Compound & Space group & Method & Mean atomic volume [Å³ per atom] & measured \\
\hline
Mg3BiAs2P & P63mc & r2SCAN+rVV10 & 23.9 & - \\
SrHf2CoP4 & P21/m & DFT (r2SCAN) & 18.9 & - \\
tetragonal MgGeAs$_2$ (magnesium germanium diarsenide) & P4$_1$2$_1$2 & r2SCAN+rVV10 & 25.6 & - \\
triclinic CaBi(PO$_4$)Cl$_2$ & P$\bar{1}$ & DFT (r2SCAN) & 18.9 & - \\
orthorhombic YMo$_4$N$_5$ & Pbcm & DFT (r2SCAN) & 12.9 & - \\
rhombohedral Al$_2$RuVO$_6$ & R3 & r2SCAN+U & 9.3 & - \\
monoclinic YCuMgO$_3$ & P2$_1$/c & DFT (r2SCAN) & 13.7 & - \\
orthorhombic CoNi$_2$Zn$_2$P$_2$S$_2$ & Amm2 & r2SCAN+rVV10 & 15.2 & - \\
monoclinic GeTcO$_4$ & P2/c & DFT (r2SCAN) & 10.1 & - \\
tetragonal GeB$_2$Se$_5$ & P4$_2$/mcm & r2SCAN+rVV10 & 24.3 & - \\
Nb3N & C2221 & DFT (r2SCAN) & 15.0 & - \\
ZrTiAs2Te2 & Pmmm & r2SCAN+rVV10 & 21.5 & - \\
Rb6As2TeSe3S4 & Cm & hybrid DFT (HSE06) & 35.7 & - \\
triclinic NbSeO$_4$ & P$\bar{1}$ & r2SCAN+rVV10 & 14.8 & - \\
orthorhombic RuAl$_2$Si & Cmcm & DFT (r2SCAN) & 14.7 & - \\
monoclinic InZr$_3$N$_5$ & Cm & DFT (r2SCAN) & 13.5 & - \\
orthorhombic SiSe$_3$ & Cmce & r2SCAN+rVV10 & 27.8 & - \\
monoclinic Sr$_5$GeP$_2$ & C2/c & DFT (r2SCAN) & 32.2 & - \\
triclinic Mn$_5$SiO$_{12}$ & P$\bar{1}$ & r2SCAN+U & 9.0 & - \\
Ca2Os2O7 & C2 & DFT (r2SCAN) & 12.2 & Ca2Os2O7 (Imma): volume = 12.22 Å³/atom (diffraction) \\
Cr2O3 & R-3c & DFT (PBEsol) & 9.3 & volume = 9.66 Å³/atom (diffraction) \\
monoclinic Bi$_2$MoO$_5$ & Pc & r2SCAN+rVV10 & 15.2 & - \\
tetragonal Mn$_3$Ga$_2$ & I4/mmm & DFT (r2SCAN) & 14.2 & - \\
MnSnS2 & C2/c & r2SCAN+rVV10 & 22.6 & - \\